Calculated properties

Pb4SnS3Se2 (space group Imm2)
functional: evGW@r2SCAN
calculated direct gap Eg,dir: 0.295 eV

Pb3SnTe4 (space group R-3m)
functional: HSE06
remark: doubtful
harmonic mean of the directional hole effective masses: 0.105 m0

tetragonal WO3 (space group P4/ncc), +3% uniaxial strain along [110]
functional: PET-OMAD-S (machine-learned potential)
atomic volume: 14.1 A^3/atom
observed: unstrained WO3 (P4/ncc): volume = 13.74 Å³/atom (diffraction)

Sr2CaMgO4 (space group Cmmm)
functional: r2SCAN
density: 4.270 g/cm³
mean NN distance: 2.328 angstrom
cell length a: 6.942 angstrom
unit cell dimension b: 9.725 angstrom
cell length c: 3.498 angstrom
average nearest-neighbor distance around Ca (CN = 6): 2.516 angstrom

TaMo2SiC4 (space group P3m1)
functional: SevenNet-l3i5 (machine-learned potential)
remark: doubtful: it relaxed to a cell whose proportions differ from the given one's by over 8%
atomic volume: 12.7 A^3/atom

Fr2AgGaF6 (space group Fm-3m), -0.75% biaxial strain in the (111) plane
functional: PET-MAD-S 1.6 (machine-learned potential)
atomic volume: 18.1 A^3/atom

Ca2MgNSb (space group P4/mmm)
functional: PBEsol
elastic stiffness c44: 66.58 GPa
Poisson's ratio (Voigt–Reuss–Hill average): 0.176
polycrystalline longitudinal elastic wave velocity vl: 5.993 km/s
polycrystalline transverse sound velocity: 3.759 km/s
Debye temperature from elastic wave velocities: 452.4 K

Sc3O (space group P6_3/mcm)
functional: r2SCAN
intrinsic resistivity at 300 K: 45.2 μΩ-cm

In3GaAs3Sb (space group Pmm2), on the lattice of In3GaP3Sb
functional: HSE06
calculated direct gap Eg,dir: 0.511 eV

K4Ga3BC4 (space group Imm2)
functional: r2SCAN
atomic volume: 16.4 A^3/atom

t-HfO2, +1.5% uniaxial strain along [001]
functional: PBEsol
remark: without LO-TO splitting
highest-frequency Γ mode without LO–TO splitting: 677 cm-1
observed: unstrained HfO2 (monoclinic, P21/c): highest zone-centre phonon = 774 cm⁻¹ (highest Raman-active mode, Raman spectroscopy)

Cd2ZnSeSTe (space group C2)
functional: PBEsol
calculated bandgap energy: 0.48 eV